Simulation summary

HSE03 gives the (11-20) surface of PbSnSe2 (R-3m) (4.3 Å film) a computed bandgap of 1.66 eV.
r²SCAN gives Al$_3$GaIn$_2$P$_3$As$_3$ (010) (#8) (12.1 Å film) a computed bandgap of 1.50 eV.
vdW-DF-C09 predicts that ZnCdTe$_2$ (#8) has a computed bandgap of 0.95 eV.
GGA-PBE predicts that the (11-20) surface of Ga2AlP3 (P3m1) (3.8 Å film) has a computed bandgap of 1.98 eV.
r²SCAN predicts that Fe$_2$BaP$_2$O$_8$ (100) (#2) (4.0 Å film) has a computed bandgap of 1.19 eV. Experiment gives bulk Fe2BaP2O8 (R-3) an optical gap of 1.5 eV (optical spectroscopy).
HSE06@PBE gives the (11-20) surface of Al2PAs (R3m) (9.9 Å film) a computed bandgap of 1.50 eV.
GLLB-SC gives SnSiO$_4$ (010) (#65) (9.8 Å film) a computed bandgap of 3.35 eV.
r²SCAN+rVV10 predicts that a (110) film of PbSe (about 13 Å thick) has a computed bandgap of 1.10 eV.
r²SCAN+D3(BJ) gives Nb2O5 (Pmmn) a computed bandgap of 2.72 eV. In the lab, Nb2O5 (phase not stated) shows a band gap of 3.48 eV.
LAK gives the (110) surface of zinc-blende TiC (F-43m) (8.3 Å film) a computed bandgap of 0.35 eV.
HSE03 gives a 2D form of SnGeS$_4$ a computed bandgap of 1.62 eV.
HSE06@PBE predicts that GaInP$_2$ (#156) has a computed bandgap of 1.62 eV. As measured, Ga0.5In0.5P (alloy, F-43m) has a band gap of 1.92 eV (298 K, totally disordered alloy, near 1:1 Ga:In).
GGA-PBE predicts that the (11-20) surface of MoP (P-6m2) (11.4 Å film) has a computed bandgap of 0.00 eV. In experiments on bulk MoP (P-6m2), the band gap is 0 eV (a metal, no gap).
HSE gives ZnCd$_3$Te$_2$Se$_2$ (#35) a computed bandgap of 1.31 eV.
GGA-PBE predicts that GaAuGeTeSe$_3$ (#1) has a computed bandgap of 0.41 eV.
PBE0@PBE predicts that Zn$_2$Mg$_2$S$_3$Se (11-20) (#156) (3.9 Å film) has a computed bandgap of 4.72 eV.